Calculated properties

LiPN2 in I-42d, -1.5% biaxial strain in the (001) plane
functional: PBE
calculated band gap: 3.79 eV

TiPdNi2Si4 in Pm, -3% biaxial strain in the (001) plane, other dimensions held
functional: revPBE
calculated band gap: 0.00 eV

hexagonal GeO₂
functional: SevenNet-0 (machine-learned potential)
cell volume per atom: 14.3 Å^3/atom
observed: volume = 13.53 Å³/atom (diffraction)

InGaSe2 in P3m1, +1.5% biaxial strain in the (0001) plane, other dimensions held
functional: optB88-vdW
calculated minimum direct band gap: 0.310 eV

Ga₂N₅Sc₂Y in I-4m2, #119
functional: SevenNet-l3i5 (machine-learned potential)
shear modulus (VRH average): 51.45 GPa
Young's modulus (Voigt–Reuss–Hill average): 138.3 GPa
elastic stiffness coefficient c11: 240.8 GPa
elastic stiffness coefficient c12: 72.73 GPa
elastic stiffness coefficient c13: 126.7 GPa
elastic stiffness coefficient c33: 197.0 GPa

TiSiC2 in P3m1, -1% uniaxial strain along [0001]
functional: PBE
static ε_r: 19.4

In₅P₄Sb in Imm2, #44
functional: PET-MAD-S 1.6 (machine-learned potential)
shear modulus (VRH average): 27.83 GPa
Young's modulus (Voigt–Reuss–Hill average): 72.18 GPa
ν (Hill average): 0.297
H_V (empirical estimate): 4.202 GPa
longitudinal sound speed in the polycrystalline material: 4.397 km/s
polycrystalline transverse sound velocity: 2.364 km/s

Bi₄K₂S₇ in C2/c, #15
functional: PBEsol
cell volume per atom: 28.2 Å^3/atom

3R-S₂W in R3m, #160, -2.25% biaxial strain in the (0001) plane
functional: r²SCAN+D3(BJ)
lowest optical phonon frequency at Γ (imaginary shown as negative): 305.4 1/cm
⟨ε_∞⟩: 10.51
long-wavelength index of refraction (isotropic average): 3.242
Δn (n_e − n_o): -1.199
observed: S2W (P63/mmc): size of the birefringence = 1.31 (roughly, optically negative, for light of 1,550 nm, by spectroscopic ellipsometry, on exfoliated multilayer flakes); unstrained S2W (3R, R3m): electronic permittivity = 6.8 (along c, from reflectance at 0.83 um, at liquid-nitrogen temperature); unstrained S2W (P63/mmc): refractive index = 3.75 (at 1550 nm, in the basal plane, spectroscopic ellipsometry)

TaTi in Cmmm, #65, +2.4% uniaxial strain along [100], other dimensions held
functional: CHGNet 0.3.0 (machine-learned potential)
lowest optical phonon frequency at Γ (imaginary shown as negative): 58.55 1/cm

CdZnSSe in P3m1, at 4 GPa
functional: PBE
lattice constant a: 4.009 Å
unit cell dimension c: 13.36 Å
density: 5.155 g/cc
mean nearest-neighbour distance: 2.423 Å
shortest Zn–X distance (X in the first shell): 2.314 Å
longest Zn bond length in the first coordination shell: 2.450 Å

CrN₄Nb₂W in Amm2, #38, +1% biaxial strain in the (001) plane
functional: PBE
magnetic moment: 0.20 Bohr magnetons per atom

O₅Ta₂ in Pmmn, #59, at 3 GPa
functional: GLLB-SC
calculated minimum direct band gap: 4.965 eV
observed: O5Ta2 (Amm2) at ambient pressure: band gap = 4.0 eV (powder, diffuse reflectance)

CaCrSiO5 in C2/c
functional: r²SCAN
magnetic moment: 0.25 Bohr magnetons per atom

Sb₂SeTe₂, two-dimensional crystal, +1.5% uniaxial strain along a shortest lattice vector
functional: r²SCAN
remark: doubtful
directionally averaged hole effective mass (harmonic mean): 0.469 m_0

AgO₂Y in P6₃/mmc, #194, +1.2% biaxial strain in the (0001) plane
functional: PBE
perpendicular strain ε_⊥ along the (0001) normal: -0.697 %

Mn₂SSe in P-6m2, #187, +2% uniaxial strain along [1-100]
functional: LDA
remark: doubtful
density of states N(E) averaged over approximately E_F ± 0.2 eV: 0.347 states/eV per atom
⟨v_F⟩: 2.557 10⁵ m/s

R8 Si in R-3, #148
functional: PBE
density: 2.561 g/cc
mean nearest-neighbour distance: 2.365 Å
lattice constant a: 9.445 Å
unit cell dimension c: 5.656 Å
shortest interatomic distance involving Si: 2.360 Å
observed: Si (diamond, Fd-3m): density = 2.32 g/cm³ (293 K)

Ga₂SeTe, two-dimensional crystal, +2% uniaxial strain along a shortest lattice vector, other dimensions held
functional: PET-OMat-S (machine-learned potential)
lowest optical phonon frequency at Γ (imaginary shown as negative): 47.12 1/cm

cubic perovskite BaO₃Ru, on the lattice of SrRuO3
functional: PBEsol
density of states N(E) averaged over approximately E_F ± 0.2 eV: 0.699 states/eV per atom
spin polarisation of the electronic states near the Fermi level: 2.30 %
maximum site-projected spin moment: 0.678 μ_B

Co₅Cu in P-3m1, #164
functional: MACE-MPA-0 (machine-learned potential)
B_0: 190 GPa

Br₆Rb₂Se in Fm-3m, #225
functional: HSE06@PBE
calculated minimum direct band gap: 3.046 eV

C₅Ta₂TiW₂ in Imm2, #44
functional: PBEsol
density of states N(E) averaged over approximately E_F ± 0.2 eV: 0.400 states/eV per atom

Sc₂Te₃, two-dimensional crystal
functional: r²SCAN
electron band mass: 0.55 m_0

S₃Se₅W₄ in Cm, #8, -3.6% biaxial strain in the (100) plane, other dimensions held
functional: HSE06+D3(BJ)
calculated band gap: 1.34 eV

Mo in Im-3m, #229, at 3 GPa
functional: rev-vdW-DF2
cell volume per atom: 15.6 Å^3/atom
observed: Mo (Im-3m) at ambient pressure: volume = 15.59 Å³/atom (diffraction)

Ge₄Si₃Sn in Cm, #8
functional: PBE
cell volume per atom: 23.8 Å^3/atom

GeSi₃ in Cmcm, #63
functional: GFN1-xTB (tight binding)
cell volume per atom: 22.6 Å^3/atom

Mo₂N₃W in P-6m2, #187
functional: PBE
cell volume per atom: 10.2 Å^3/atom

MgO₂Zn in R-3m, #166, -4.5% biaxial strain in the (0001) plane
functional: PBEsol
cell volume per atom: 8.9 Å^3/atom

Ge₃Si in R3m, #160
functional: PBE
calculated minimum direct band gap: 0.231 eV

N₄VZr₃ in Pm-3m, #221, +1% biaxial strain in the (001) plane, other dimensions held
functional: PBE
magnetic moment: 0.00 Bohr magnetons per atom